Calculated properties

At the r2SCAN level, Na3Zn2P3 (P-1, no. 2) (spin polarisation off) shows a formation energy per atom of -0.51 eV atom⁻¹.
At the r2SCAN+rVV10 level, Ag3Sn7 (Im-3m) shows a formation energy per atom of 0.18 eV atom⁻¹.
At the r2SCAN level, W2SiO6 (R3m, no. 160) shows a formation energy per atom of -2.27 eV atom⁻¹.
According to HSE06+D3, IrV2O7 (C2/c, no. 15) has a formation energy per atom of -1.76 eV atom⁻¹.
At the r2SCAN level, Fe6GaGe (P4/mmm, no. 123) shows a formation energy per atom of -0.06 eV atom⁻¹.
According to r2SCAN, Mo2N (I41/amd) has a formation energy per atom of -0.32 eV atom⁻¹. As measured, it has a formation enthalpy of -81.89 kJ/mol, or -0.2829 eV/atom (powder, 298 K, combustion calorimetry).
At the PBEsol level, ZrSnGe (Cmcm, no. 63) shows a formation energy per atom of -0.54 eV atom⁻¹.
At the r2SCAN level, K3MnGa2O6(OH)4 (Cm) shows a formation energy per atom of -1.60 eV atom⁻¹.
According to r2SCAN, ZnIrMoS4 (Imm2, no. 44) has a formation energy per atom of -0.68 eV atom⁻¹.
According to r2SCAN+rVV10, Ag3As2 (P-1, no. 2) has a formation energy per atom of 0.03 eV atom⁻¹.
At the r2SCAN+rVV10 level, MgPdInSb3 (P4/nmm, no. 129) shows a formation energy per atom of -0.19 eV atom⁻¹.
At the r2SCAN+rVV10 level, Ag3InGeO5 (P21/m, no. 11) shows a formation energy per atom of -1.11 eV atom⁻¹.
At the r2SCAN level, Sn4Si (P-3, no. 147) shows a formation energy per atom of 0.07 eV atom⁻¹.
At the r2SCAN+rVV10 level, Lu2SnO4 (R-3, no. 148) shows a formation energy per atom of -3.15 eV atom⁻¹.
According to r2SCAN, Sr2YbTaO6 (P21/c, no. 14) has a formation energy per atom of -3.38 eV atom⁻¹.
According to r2SCAN, Sc3O4Br (P21/m, no. 11) has a formation energy per atom of -3.35 eV atom⁻¹.
At the r2SCAN level, anti-Ruddlesden-Popper Ba4Sb2O (I4/mmm) shows a formation energy per atom of -1.79 eV atom⁻¹.
At the r2SCAN level, Na4Cu2NiF10 (P21, no. 4) shows a formation energy per atom of -2.47 eV atom⁻¹.
At the r2SCAN level, Fe3ReO8 (C2, no. 5) shows a formation energy per atom of -1.58 eV atom⁻¹.
At the r2SCAN level, Ba2CuO2(BO3) (C2/m) shows a formation energy per atom of -2.38 eV atom⁻¹.
At the r2SCAN level, Sc2Ir2B (I4/mmm, no. 139) shows a formation energy per atom of -0.80 eV atom⁻¹.
According to r2SCAN, Ca3LaGaSb4 (P21/c, no. 14) has a formation energy per atom of -1.09 eV atom⁻¹.
At the r2SCAN+U level, MgMn2O4 (I41/amd) shows a formation energy per atom of -2.33 eV atom⁻¹.
According to r2SCAN, YFe2AlC (Cmcm, no. 63) has a formation energy per atom of -0.24 eV atom⁻¹.